Computed values

PBE+U run on AgF6LiNi2 in No. 63 finished: V/N = 11.6 Å3/atom
PET-OMat-S (machine-learned potential) run on MnN2O6 in No. 205 finished: V/N = 13.3 Å3/atom; vs observed: volume 11.85 Å³/atom (diffraction)
PET-OMat-S (machine-learned potential) run on GaAl5PSb4As in Pm, +1.5% biaxial strain in the (100) plane finished: V/N = 27.8 Å3/atom
Stillinger-Weber (force field) run on ordered Cd0.75Hg0.25Te in No. 8, -1% biaxial strain in the (010) plane finished: V/N = 33.5 Å3/atom
DFT-PBEsol run on Mg2Sn2Se3Te3 in Cm finished: V/N = 26.8 Å3/atom
DFT (LDA) run on Pb2SSe in Amm2 finished: V/N = 26.0 Å3/atom
BLYP run on Sr2NbSnO6 in P4/mmm finished: V/N = 14.8 Å3/atom
DFT-r2SCAN run on ordered RuGe0.25Si0.75 in No. 146, +2% biaxial strain in the (0001) plane finished: V/N = 13.7 Å3/atom
MACE-MPA-0 (machine-learned potential) run on H2Li2O5Se in No. 4, -1.6% uniaxial strain along [001] finished: V/N = 12.0 Å3/atom; vs observed: unstrained H2Li2O5Se (P21): volume 11.30 Å³/atom (293 K, diffraction)
DFT-PBEsol run on ordered In0.25Ga0.5Al0.25Sb in No. 1 finished: V/N = 30.3 Å3/atom
DFT-r2SCAN run on ordered In0.75Al0.25As in No. 8 finished: V/N = 26.9 Å3/atom
DFT-PBEsol run on Fe3Co10Pt in P3m1, -1% biaxial strain in the (0001) plane finished: V/N = 10.9 Å3/atom
DFT-PBE run on GaAlN2 in R3m, +3% biaxial strain in the (0001) plane finished: V/N = 11.8 Å3/atom
DFT-PBE run on PdPtSi in No. 189, -1% biaxial strain in the (0001) plane finished: V/N = 14.6 Å3/atom
DFT-PBEsol run on CGeLi4O6 in No. 5 finished: V/N = 9.8 Å3/atom
DFT-PBE run on GeO6Si2 in No. 5, +1.5% biaxial strain in the (001) plane finished: V/N = 14.0 Å3/atom
EDIP (force field) run on 3C-silicon carbide in No. 216, -1% biaxial strain in the (111) plane finished: V/N = 10.2 Å3/atom; vs observed: unstrained SiC (F-43m): volume 10.35 Å³/atom (diffraction)
PET-OMat-S (machine-learned potential) run on B5NP4 in No. 8 finished: V/N = 10.5 Å3/atom
SevenNet-0 (machine-learned potential) run on FeCr2S4 in Fd-3m finished: V/N = 16.9 Å3/atom; vs observed: volume 17.85 Å³/atom (diffraction)
DFT (LDA) run on AlBNP in P-6m2, -4.5% uniaxial strain along [11-20] finished: V/N = 13.6 Å3/atom
PET-OMat-S (machine-learned potential) run on Rb5AgSe3 in P-62m finished: V/N = 42.6 Å3/atom
DFT (LDA) run on BInSb2 in No. 51 finished: V/N = 24.9 Å3/atom
DFT-PBE run on delta-titanium nitride, +1.5% biaxial strain in the (001) plane finished: V/N = 9.8 Å3/atom; vs observed: unstrained TiN (Fm-3m): volume 9.51 Å³/atom (diffraction)
MEAM (force field) run on Bh CoPt in No. 187, at 2 GPa finished: V/N = 13.5 Å3/atom; vs observed: CoPt (P4/mmm) at ambient pressure: volume 13.34 Å³/atom (diffraction)
DFT-PBEsol run on NbO5Ta in No. 11, at 4 GPa finished: V/N = 13.6 Å3/atom
DFT-PBE run on Ho2Co2In in Pbam finished: V/N = 19.7 Å3/atom
EAM (force field) run on MoTa in No. 166, +3% biaxial strain in the (0001) plane finished: V/N = 17.3 Å3/atom
PET-MAD-S 1.6+D3(BJ) (machine-learned potential) run on W4Se5Te3 in Cm finished: V/N = 22.6 Å3/atom
MACE-MPA-0 (machine-learned potential) run on InKSe2 in No. 122 finished: V/N = 34.3 Å3/atom; vs observed: InKSe2 (C2/c): volume 31.17 Å³/atom (diffraction)
DFT-r2SCAN run on ordered PbSnSe0.5Te1.5 in No. 47 finished: V/N = 32.3 Å3/atom
r2SCAN+rVV10 run on zinc-blende mercury selenide in No. 216, -1.2% biaxial strain in the (111) plane finished: V/N = 28.9 Å3/atom; vs observed: unstrained HgSe (F-43m): volume 28.15 Å³/atom (diffraction)
PET-OMat-S (machine-learned potential) run on MnOPdSe in No. 8 finished: V/N = 16.6 Å3/atom